1. CrNbVO6 [C2, No. 5]: HSE06 hybrid DFT theoretical direct band gap 2.43 eV
2. RaCd2As2 [P-3m1, No. 164]: HSE06 hybrid DFT theoretical direct band gap 0.71 eV
3. V2IBr3 [Pc]: HSE06 hybrid DFT theoretical direct band gap 3.41 eV
4. La2CuSbS5 [Ima2, No. 46]: HSE06 hybrid DFT theoretical direct band gap 2.48 eV [experimental value: band gap 2.06 eV]
5. Sr2Fe3O6Br [Fmm2, No. 42]: r2SCAN meta-GGA theoretical direct band gap 2.61 eV
6. ThClF3 [P-6m2, No. 187]: HSE06 hybrid DFT theoretical direct band gap 6.03 eV, mass density 6.12 g/cm3
7. Sr7Ti2O11 [C2/m, No. 12]: HSE06 hybrid DFT theoretical direct band gap 4.15 eV
8. alpha-NaFeO2-type SrHfN2: HSE06 hybrid DFT theoretical direct band gap 1.83 eV
9. Cs2Co2O5 [P63]: r2SCAN meta-GGA theoretical direct band gap 1.29 eV
10. TeSeO6 [R-3, No. 148]: HSE06 hybrid DFT theoretical direct band gap 2.65 eV
11. ordered BiBr0.25Cl0.75 [Cm, No. 8]: HSE06 hybrid DFT theoretical direct band gap 1.18 eV
12. Sr2FeO3Cl [P4/nmm]: r²SCAN+U theoretical direct band gap 2.88 eV
13. ScHfBr4F2 [Cmmm, No. 65]: HSE06 hybrid DFT theoretical direct band gap 0.96 eV
14. ZnPtTe2Br2 [P3m1, No. 156]: HSE06 hybrid DFT theoretical direct band gap 1.45 eV
15. TlAgHgO2 [C2/c, No. 15]: HSE06 hybrid DFT theoretical direct band gap 2.61 eV
16. maricite-type sodium iron(II) phosphate: r2SCAN meta-GGA theoretical direct band gap 1.17 eV
17. BaCO2F2 [C2/m, No. 12]: HSE06 hybrid DFT theoretical direct band gap 7.27 eV
18. PdSe2Br6 [P-1]: HSE06 hybrid DFT theoretical direct band gap 2.33 eV
19. bismoclite (bismuth(III) oxychloride): HSE06 hybrid DFT theoretical direct band gap 4.10 eV, theoretical band gap including spin-orbit coupling 3.21 eV [experimental value: smallest direct gap 3.5 eV (298 K, optical absorption), band gap 3.44 eV]
20. iron monosilicide [F-43m, No. 216], non-spin-polarized: r2SCAN meta-GGA theoretical direct band gap 0.27 eV [experimental value: FeSi (P213): smallest direct gap 0.08 eV (single crystal, 4.2 K, infrared reflectivity and THz spectroscopy)]
21. YbMg2Bi2 [P-3m1, No. 164]: HSE06 hybrid DFT theoretical direct band gap 0.83 eV [experimental value: band gap 0.2 eV (powder, thermal gap from Arrhenius fit of intrinsic resistivity)]
22. α-PbBiVO5: HSE06 hybrid DFT theoretical direct band gap 4.06 eV
23. YCuZnAs2 [P3m1, No. 156]: HSE06 hybrid DFT theoretical direct band gap 1.19 eV
24. CaBe5N4 [I-4, No. 82]: HSE06 hybrid DFT theoretical direct band gap 4.67 eV